First-principles data

trigonal ordered K1.5Na0.5TeO3 [P-3]
functional: MACE-MPA-0 (machine-learned potential)
average volume per atom: 19.2 Å3/atom

monoclinic SrCu2N2 [P2/m]
functional: GGA-PBEsol
frequency of the lowest Γ-point optical mode (negative values denote imaginary frequencies): 75.21 cm^-1

tetragonal Ca2CuO2Cl2 [I4/mmm]
functional: DFT-LDA
average volume per atom: 14.9 Å3/atom
measured: volume 15.99 Å³/atom (diffraction)

monoclinic MoSTe [Cm]
functional: PBE+D3(BJ)
average volume per atom: 21.0 Å3/atom

hexagonal ScAuGe [P63mc], neutral germanium-on-gold antisite defect (Ge_Au), 36-atom cell, from the pure elements
functional: PET-OMAD-S (machine-learned potential)
E_f: 1.63 eV

orthorhombic ordered Al0.75Ga0.25P0.75As0.25 [Amm2]
functional: HSE03
remark: doubtful: it includes the strain energy of another functional's geometry
mixing energy relative to Ga4P3As and Al4P3As in the Amm2 structure: -2.288 meV atom⁻¹

MoP4 [C2/c], (001) surface, 8.1 Å film
functional: GGA-PBE
average DOS within approximately ±0.2 eV of the Fermi level: 0.370 states/eV per atom

monoclinic FeNiB2 [P21/m], neutral missing iron atom (V_Fe), 32-atom cell
functional: GGA-PBEsol
mean radial shift ⟨Δr⟩ of the defect's first neighbours (negative if inward): 0.008 angstrom
maximum host-atom displacement: 0.067 angstrom

Mg2CdZnO4 [Pmm2], B substituting for Zn, 1 in 4
functional: GGA-PBEsol
remark: doubtful
total spin magnetic moment of the cell: 0.328 Bohr magnetons
largest local magnetic moment (spin contribution): 0.016 Bohr magnetons

MgZn4O5 [I4/mmm], (110) surface, 4.3 Å film
functional: r2SCAN+D3(BJ)-ATM
remark: doubtful: it includes the strain energy of another functional's geometry
surface energy per unit area: 1.05 J/m2

HfSn3S6Se2, two-dimensional structure
functional: SCAN
ionisation energy: 6.59 eV

C15 HfFe2, platinum-on-iron substitution (Pt_Fe), 1 in 16
functional: GGA-PBE
substitution energy: -0.83 eV